DFT results

- ordered In0.25Al0.75P (P-43m, cubic): DFT (r2SCAN) volume 22 Å³/atom
- strontium nickel oxide SrNiO3 (P63cm, hexagonal): r2SCAN+U density 5.36 g/cm³, energy above competing phases -48 meV/atom
- strontium ruthenium hydride Sr5Ru3H16 (Imm2, orthorhombic): DFT (r2SCAN) volume 12 Å³/atom
- intermetallic BaPd5 (P6/mmm, hexagonal): DFT (r2SCAN) bulk modulus 111 GPa
- rhodium tin telluride Rh2SnTe (P21/m, monoclinic), (001) face: DFT (r2SCAN) (remark: on (001), with the saddle 0.38 eV below the gas) barrier to splitting gaseous H2 in r2SCAN 0 eV
- TlIn11Th2B14O42 (R-3, rhombohedral): DFT (r2SCAN) energy above competing phases 35 meV/atom
- MgGa2SnP4 (I-4): DFT (r2SCAN) net magnetic moment 0.0 μB/atom
- full-Heusler SnMnRh2: DFT (r2SCAN) density 10.31 g/cm³, energy above competing phases -82 meV/atom, cohesive energy 4.94 eV/atom, states at Fermi level 0.29 per eV per atom
- Co16Si7BP8 (P1), (210) surface, slab: large: DFT (r2SCAN) adsorption energy of H2O by r2SCAN -0.71 eV, adsorption energy of NH3 by r2SCAN -1.32 eV, adsorption energy of H2O less that of NH3 by r2SCAN 0.61 eV
- CsLiCuBi (P-3m1): r2SCAN+rVV10 (remark: the magnetic order is undecided) net magnetic moment 0.1 μB/atom
- vanadium silicide V5Si16 (C2, monoclinic), (001) face: DFT (r2SCAN) work function 4.4 eV
- potassium bismuth oxide K3BiO (P1, triclinic): hybrid DFT (HSE06) calculated least direct gap 1.17 eV
- tantalum niobium telluride Ta7Nb6Te26 (Ama2, orthorhombic): r2SCAN+rVV10 calculated band gap 0.0 eV
- lanthanum bismuth magnesium oxide LaBiMg6O9 (P-1, triclinic), element: O, temperature: 1200, vacancies: 2: PET-MAD corrected by r2SCAN, by classical dynamics (remark: from a line fitted to a curved Arrhenius plot) activation energy of O's diffusion with 2% of its sites empty, in dynamics under a potential corrected by DFT 0.74 eV
- platinum silicide Pt5Si4 (P21/m, monoclinic): DFT (r2SCAN) bulk modulus 184 GPa
- Cu2Si5O11 (P2221, orthorhombic): r2SCAN+U+rVV10 formation energy -2.6 eV/atom
- potassium arsenide K5As4 (P21, monoclinic): r2SCAN+rVV10 (remark: with most of the surface rearranged) mean surface energy of the equilibrium shape 0.26 J/m², share of the equilibrium shape on its main form of face 25 %, flatness of the equilibrium shape 1.25, elongation of the equilibrium shape 1.28, sphericity of the equilibrium shape 0.91, formation energy of a 5 nm particle -0.418 eV per atom
- Zr14Hf5ScLiO39 (P1, triclinic): DFT (r2SCAN) net magnetic moment 0.0 μB/atom
- lanthanum tungsten oxide La2W3O12 (C2/c, monoclinic): hybrid DFT (HSE06) formation energy -2.7 eV/atom; vs lab value: formation enthalpy = -4540 kJ/mol
- zirconium tungsten carbide Zr4WC5 (C2/m, monoclinic), Cu at infinite dilution: DFT (r2SCAN) heat of solution of Cu 1.82 eV, heat of solution of Cu at saturation 1.82 eV, change of volume by one atom of Cu 10.6 Å³, excess of the heat at saturation over that from the element 0.00 eV
- La9Ba3O15N (Pm, monoclinic): hybrid DFT (HSE06) calculated band gap 3.0 eV
- realgar (As4S4) (P21/c), (010) surface: r2SCAN+rVV10 surface energy 0.2 J/m2
- barium strontium molybdenum oxide Ba2SrMoO6 (P21/c, monoclinic): DFT (r2SCAN) volume 16 Å³/atom
- ZrW2O8 (P213): G₀W₀@r2SCAN calculated band gap by G0W0 6.01 eV; vs lab value: band gap = 4.0 eV